{"formula": "AuAg2In", "sg": "Pmmm", "xc": "PBEsol", "remark": "without LO-TO splitting", "highest zone-center phonon [cm-1]": 154}
{"formula": "Ag3VTe4", "sg": "P-43m", "case": "+2% biaxial strain in the (110) plane, other dimensions held", "xc": "HSE06", "remark": "without LO-TO splitting", "highest zone-center phonon [cm-1]": 270}
{"formula": "Mg4AlSn", "sg": "P4/mmm", "xc": "rVV10", "remark": "without LO-TO splitting", "highest zone-center phonon [cm-1]": 263}
{"formula": "Cd3Se2Te", "sg": "P3m1", "case": "+3% biaxial strain in the (0001) plane, other dimensions held", "xc": "SevenNet-0 (machine-learned potential)", "remark": "without LO-TO splitting", "highest zone-center phonon [cm-1]": 160}
{"formula": "SnPbSi2O8", "sg": "Cmmm", "xc": "r²SCAN", "remark": "without LO-TO splitting", "highest zone-center phonon [cm-1]": 825}
{"formula": "NbTiGeSi3", "sg": "C2", "xc": "PET-OMat-S (machine-learned potential)", "remark": "without LO-TO splitting", "highest zone-center phonon [cm-1]": 388}
{"formula": "Ru3Pt2Ni", "sg": "P4/mmm", "case": "+1.5% biaxial strain in the (100) plane", "xc": "MACE-MPA-0 (machine-learned potential)", "remark": "without LO-TO splitting", "highest zone-center phonon [cm-1]": 190}
{"formula": "LaBiRuAlO6", "sg": "R3", "case": "at 12 GPa", "xc": "PBEsol", "remark": "without LO-TO splitting", "highest zone-center phonon [cm-1]": 770}
{"formula": "ScHBr2", "sg": "P63/mmc", "case": "on the lattice of LuHBr2", "xc": "r2SCAN+D3(BJ)", "remark": "without LO-TO splitting", "highest zone-center phonon [cm-1]": 939}
{"formula": "Cu2Te2S", "sg": "C2/m", "xc": "PBEsol", "remark": "without LO-TO splitting", "highest zone-center phonon [cm-1]": 305}
{"formula": "HfZrSnS6", "sg": "R3", "xc": "r2SCAN+D3(BJ)", "remark": "without LO-TO splitting", "highest zone-center phonon [cm-1]": 332}
{"formula": "YSeI", "sg": "Pmmn", "case": "-3% biaxial strain in the (001) plane", "xc": "r2SCAN+D3(BJ)", "remark": "without LO-TO splitting", "highest zone-center phonon [cm-1]": 238}
{"formula": "Nb3Pb", "sg": "Cmcm", "xc": "PBEsol", "remark": "without LO-TO splitting", "highest zone-center phonon [cm-1]": 224}
{"formula": "SrCaMgBiSb", "sg": "Cmc21", "xc": "PET-OMAD-S (machine-learned potential)", "remark": "without LO-TO splitting", "highest zone-center phonon [cm-1]": 252}
{"formula": "K3Sc3Se2STe3", "sg": "Cm", "case": "+1.6% uniaxial strain along [100]", "xc": "PBEsol", "remark": "without LO-TO splitting", "highest zone-center phonon [cm-1]": 268}
{"formula": "gallium arsenide (GaAs)", "case": "+2.4% uniaxial strain along [111]", "lab value": "unstrained GaAs (F-43m): highest zone-centre phonon 269.1 cm⁻¹ (polycrystal, 295 K, micro-Raman)", "xc": "Tersoff (force field)", "remark": "without LO-TO splitting", "highest zone-center phonon [cm-1]": 345}